tetragonal AgHfTi (I4mm, no. 107), -0.5% (100) biaxial strain by DFT-PBEsol => lattice parameter c 11.52 Å, ρ 10.22 g/cm^3, mean nearest-neighbour distance 2.839 Å, smallest first-neighbour distance of silver 2.814 Å, maximum first-shell bond length around silver 3.085 Å, out-of-plane strain ε_⊥ for the (100) orientation 0.469 %
rhombohedral ClINi (R3m, no. 160) by PET-OMat-S+D3(BJ) (machine-learned potential) => volume per atom 23.2 A^3/atom
zinc-blende AsGa (F-43m, no. 216) by PET-OMat-S (machine-learned potential) => volume per atom 23.8 A^3/atom; vs experimental value: volume = 22.59 Å³/atom (diffraction)
hexagonal-diamond Ge (P63/mmc, no. 194), +2.4% (0001) biaxial strain by Tersoff (force field) => volume per atom 23.5 A^3/atom; vs experimental value: unstrained Ge (Fd-3m): volume = 22.64 Å³/atom (298 K, diffraction)
rhombohedral Bi2FeO6Sc (R3, no. 146) by SevenNet-l3i5 (machine-learned potential) => volume per atom 13.4 A^3/atom
VNbO4 (I-4m2), +1% biaxial strain in the (001) plane by DFT (LDA) => average DOS within approximately ±0.2 eV of the Fermi level 0.666 states/eV per atom, spin polarisation near the Fermi level 90.10 %, largest atomic spin magnetic moment 1.304 Bohr magnetons
monoclinic As2Pd (C2/c, no. 15) by optB88-vdW => hole effective mass m_h* harmonically averaged over directions 0.195 m_e
chalcopyrite As2MgSn (I-42d, no. 122) by GLLB-SC => theoretical smallest valence-to-conduction band gap at the same k-point 1.159 eV
trigonal Al2AsInSb2 (P3m1, no. 156) by DFT (LDA) (remark: doubtful) => Hill shear modulus 26.07 GPa, Hill Young's modulus E_H 67.69 GPa, C11 92.23 GPa, C12 42.55 GPa, C13 31.61 GPa, C33 107.1 GPa
rhombohedral AsF6Rb (R-3, no. 148) by PBE+D3(BJ) => theoretical smallest valence-to-conduction band gap at the same k-point 5.114 eV
trigonal HgS2SeZn2 (P3m1, no. 156) by Stillinger-Weber (force field) => volume per atom 22.3 A^3/atom
c-BN, external pressure of 4.5 GPa by DFT-HSE06 => theoretical smallest valence-to-conduction band gap at the same k-point 10.60 eV; vs experimental value: BN (hexagonal layered, P63/mmc): smallest direct gap = 6.36 eV (film, 300 K, photocurrent excitation spectroscopy)
trigonal Co2NiPt (P3m1, no. 156), under uniaxial strain of -1.6% in the [1-100] direction by PW91 => volume per atom 12.3 A^3/atom
hcp Cd (P63/mmc), at 1.5 GPa by DFT-r2SCAN => theoretical band-gap energy 0.00 eV; vs experimental value: Cd (P63/mmc) at ambient pressure: band gap = 0 eV (a metal, no gap)
monoclinic PdS6Ta2 (C2/m, no. 12), under uniaxial strain of +3% in the [010] direction by DFT (LDA) => average DOS within approximately ±0.2 eV of the Fermi level 0.117 states/eV per atom
Zn3Se2Te (P3m1) by DFT-PBEsol => CBM effective mass 0.09 m_e
rhombohedral LiNO3 (R-3c, no. 167), under uniaxial strain of +0.5% in the [11-20] direction by PBE0@PBE => theoretical smallest valence-to-conduction band gap at the same k-point 6.391 eV
trigonal AuInSn2 (P-3m1, no. 164) by DFT-PBE => C13 32.38 GPa, C33 37.90 GPa, C44 12.95 GPa, ν (Hill average) 0.361, longitudinal wave speed c_L in a polycrystal 2.584 km/s, transverse elastic wave velocity in the polycrystal 1.204 km/s
Ni3HgO4 (Pm-3n) by DFT-PBE => formation energy from the elements -0.51 eV atom⁻¹
SSeW, nanosheet, in-plane ε_xx = ε_yy = +1.6% by DFT (LDA) (remark: doubtful) => VBM depth below vacuum 6.04 eV
cubic Pd3Sc (Pm-3m, no. 221), with the lattice vectors of LaPd3 by PET-OMat-S (machine-learned potential) => longitudinal wave speed c_L in a polycrystal 3.476 km/s, transverse elastic wave velocity in the polycrystal 1.875 km/s, Debye temperature derived from elastic moduli 233.8 K
orthorhombic HfO8Zr3 (C222, no. 21), -1.5% (100) biaxial strain by DFT (LDA) (remark: without LO-TO splitting) => highest Γ-point phonon frequency 814 cm-1
wurtzite ZnS (P63mc), started as wurtzite by HSE06@PBE => theoretical band-gap energy 3.38 eV; vs experimental value: band gap = 3.91 eV (2H, 2 K, gap at Gamma)
monoclinic NbO8TaY2 (P2, no. 3), external pressure of 12 GPa by GLLB-SC (remark: doubtful: the k-points may have missed a band edge, or a crossing of bands) => CBM effective mass 4.57 m_e
tetragonal IScSe2Sn (I-4m2, no. 119), under uniaxial strain of +3% in the [001] direction by DFT-PBE => lattice parameter a 4.453 Å, lattice parameter c 17.46 Å, ρ 4.303 g/cm^3, mean nearest-neighbour distance 2.799 Å, smallest first-neighbour distance of scandium 2.623 Å, maximum first-shell bond length around scandium 2.623 Å
trigonal LaO6Y3 (P3m1, no. 156) by MACE-MPA-0 (machine-learned potential) => volume per atom 14.5 A^3/atom
L12 NaPb3 by SCAN (remark: doubtful) => average DOS within approximately ±0.2 eV of the Fermi level 0.476 states/eV per atom, Fermi-surface average of v_F 6.408 10⁵ m/s
In3Al2BN6 (P3m1) by LAK => hole effective mass m_h* harmonically averaged over directions 0.491 m_e
Ba2RuTaO6 (P4/mmm) by DFT (LDA) (remark: doubtful) => lattice parameter c 7.943 Å
cubic PSc (Fm-3m, no. 225), external pressure of 16 GPa by DFT-r2SCAN => average DOS within approximately ±0.2 eV of the Fermi level 0.110 states/eV per atom
tetragonal AsIn3P2 (I-4m2, no. 119) by PBEsol+D3 => volume per atom 26.3 A^3/atom
trigonal LaO6Sc2Y (P-3m1, no. 164) by MACE-MPA-0 (machine-learned potential) => volume per atom 14.5 A^3/atom